C5H9NS2 (P-1): theory against experiment

Volume
- calculated, r2SCAN+rVV10: 10.1 Å³/atom
- expt.: 10.80 Å³/atom (293 K, diffraction)